Computed values

| crystal | space group | system | method | remark | result | lab value |
|---|---|---|---|---|---|---|
| BaSnO3 | I4/m | on the lattice of BaTiO3 | LDA+U | - | hole mass (harmonic mean over directions) 2.977 m_e | - |
| Y2ScAlO6 | P-6m2 | (0001) biaxial strain, ε = +0.5% | PBEsol | - | calculated smallest direct gap 3.149 eV | - |
| ordered Mg0.4Zn0.6O | R3m | at 4 GPa | mBJ | - | electron effective mass 0.39 electron masses | - |
| TaP | P-6m2 | - | PET-OMAD-S (machine-learned potential) | - | bulk modulus 198 GPa | TaP (I41md): bulk modulus = 225 GPa (synchrotron XRD in a diamond anvil cell) |
| Ni4GeSi3 | Amm2 | -0.75% biaxial strain in the (001) plane | LDA | - | density of states within about 0.2 eV of the Fermi level 0.276 states/eV per atom; energy relative to the unstrained cell 1.272 meV/atom; mean in-plane stress, positive in tension -2.510 GPa | - |
| SrIrCoAs2 | P3221 | - | PBE | - | volume 19.5 Å³ per atom | - |
| t-HfO2 | - | (001) biaxial strain, ε = -2% | PET-OMAD-S (machine-learned potential) | - | energy relative to the unstrained cell 16.20 meV/atom; mean in-plane stress, positive in tension -12.44 GPa | - |
| NaICl2 | R-3m | - | LDA | without LO-TO splitting | highest zone-center phonon 263 cm⁻¹ | - |
| Te2MoO9 | P-3m1 | - | PBE | - | density 4.951 g/cm³; mean distance to the nearest neighbour 1.901 Å | - |
| TiGeO4 | Cmmm | at 2.5 GPa | PBEsol | - | lattice constant a 6.375 Å; lattice constant b 6.401 Å; lattice constant c 2.888 Å; density 5.199 g/cm³; mean distance to the nearest neighbour 1.906 Å; shortest distance from O to its first shell of neighbours 1.893 Å | - |
| Ta2NbN3 | P-6 | (10-10) biaxial strain, ε = +0.5% | PBEsol | - | energy relative to the unstrained cell 1.019 meV/atom; mean in-plane stress, positive in tension 3.098 GPa | - |
| PtTl4 | Im-3m | at 1 GPa | r²SCAN | - | lattice constant a 6.583 Å; density 11.79 g/cm³; mean distance to the nearest neighbour 2.850 Å; shortest distance from Tl to its first shell of neighbours 2.850 Å; longest distance from Tl to its first shell of neighbours 2.850 Å; change in volume -2.385 % | - |
| Pt2NiAg2Cu7 | Pmmm | -3.6% biaxial strain in (001), no Poisson relaxation | PBEsol | - | mean distance to the nearest neighbour 2.507 Å; shortest distance from Cu to its first shell of neighbours 2.490 Å; longest distance from Cu to its first shell of neighbours 2.704 Å | - |
| LiVS3 | R3c | at the lattice parameters of LiNbS3 | PBE | - | mean distance to the nearest neighbour 2.254 Å; mean distance from the V site to its 3 nearest neighbours 2.166 Å | - |
| LaLuO3 | C2/m | - | PBE | - | electron effective mass 1.32 electron masses | - |
| BiScO3 | R3c | at 5 GPa | WC | - | calculated smallest direct gap 3.064 eV | - |
| Ba3SrZr2O8 | Amm2 | - | PBEsol | - | volume 16.3 Å³ per atom | - |
| Bi4Sb2Te9 | C2/m | (001) biaxial strain, ε = +4.5% | PBE+D3(BJ) | - | energy relative to the unstrained cell 24.55 meV/atom; mean in-plane stress, positive in tension 2.538 GPa | - |
| Li3Al2 | R-3m | (0001) biaxial strain, ε = +3% | PBEsol | - | strain normal to the (0001) plane -0.130 % | - |
| monoclinic NaOH | P21/m | - | PBE | - | shortest distance from O to its first shell of neighbours 0.973 Å; longest distance from O to its first shell of neighbours 0.973 Å | - |
| TiRu | Pm-3m | at the lattice parameters of ZrRu | r²SCAN | - | bulk modulus 94 GPa | - |
| ordered Si0.5Ge0.4Sn0.1 | R3m | at 4 GPa | MACE-MPA-0 (machine-learned potential) | - | volume 21.8 Å³ per atom | - |
| MnGeN2 | P3m1 | (0001) biaxial strain, ε = +1% | PBEsol | not the ground state | density of states within about 0.2 eV of the Fermi level 0.563 states/eV per atom; mean Fermi velocity 2.515 10⁵ m/s; spin polarisation near the Fermi level -23.48 %; largest spin moment on one atom 2.410 μB | unstrained MnGeN2 (Pna21): ordered moment = 3.5 μB (for Mn, 298 K) |
| Ag3Cu2NiIn2 | Amm2 | - | PBEsol | - | density 9.868 g/cm³; mean distance to the nearest neighbour 2.697 Å; lattice constant a 4.511 Å; lattice constant b 5.603 Å; lattice constant c 9.838 Å; mean distance from the In site to its 12 nearest neighbours 2.819 Å | - |